Q: What does PBE give for Sc3YAlN5 (R3m)?
A: The atomic volume is 11.5 A^3/atom.

Task: estimate the PBEsol result for SrMgO$_{2}$ (Pnma, orthorhombic) (remark: doubtful: this method may have relaxed the cell to another structure than the given one).
Answer: hole eff. mass (directional harmonic avg.) 0.985 mₑ

Task: estimate the PBEsol result for In$_{2}$AlP$_{2}$As (P3m1, trigonal).
Answer: incompressibility 68 GPa

Q: What does PBE give for Mg₂PbPBr₃ (P4/mmm, No. 123)?
A: The atomic volume is 28.0 A^3/atom.

Task: estimate the PBE result for Ag$_{5}$Ti$_{2}$F$_{13}$ (C2/m, monoclinic) ((001)-plane biaxial strain: +1.5%, cell clamped out of plane) (remark: doubtful).
Answer: m$_{e}$* 1.02 mₑ

Q: What does rSCAN give for Sr$_{3}$PbF$_{8}$ (Pm$\bar{3}$m, cubic) (remark: doubtful: it includes the strain energy of another functional's geometry)?
A: The E$_{f}$ is -3.81 eV/atom.

Q: What does LDA give for ThCr2Si2-type YIr$_{2}$Si$_{2}$ (at p = 6 GPa)?
A: The atomic volume is 15.4 A^3/atom.
Experimentally, YIr2Si2 (P4/nmm) at ambient pressure has a volume of 16.12 Å³/atom (293 K, diffraction).

Task: estimate the PBE+D3(BJ) result for InGa$_{7}$Se$_{4}$S$_{4}$ (Cm, monoclinic).
Answer: m$_{e}$* 0.15 mₑ

Task: estimate the r2SCAN+rVV10 result for TiMo$_{3}$S$_{8}$ (P$\bar{6}$m2, hexagonal) (remark: doubtful: the average over energy may be far from the value at the Fermi level itself, and can even change the other way).
Answer: DOS within ~0.4 eV of E$_{F}$ 0.115 states/eV per atom

Task: estimate the r2SCAN result for a sheet of InGe$_{2}$SbS$_{5}$.
Answer: lattice constant a 3.845 Å, mean distance to the closest neighbouring atom 2.646 Å, distance between the outermost atomic planes 12.44 Å, smallest first-neighbour distance of sulfur 2.523 Å and maximum first-shell bond length around sulfur 2.895 Å

Task: estimate the rev-vdW-DF2 result for CdZnTe$_{2}$ (P3m1, trigonal) (-3% [11$\bar{2}$0] uniaxial strain).
Answer: hole eff. mass (directional harmonic avg.) 0.131 mₑ, E$_{strain}$ 3.914 meV atom⁻¹ and longitudinal stress in uniaxial tension (+) or compression (−) -1.345 GPa

Q: What does GW (G0W0 from PBE) give for Pb$_{3}$S$_{2}$Se (P$\bar{3}$m1, trigonal)?
A: The calculated energy band gap is 0.62 eV.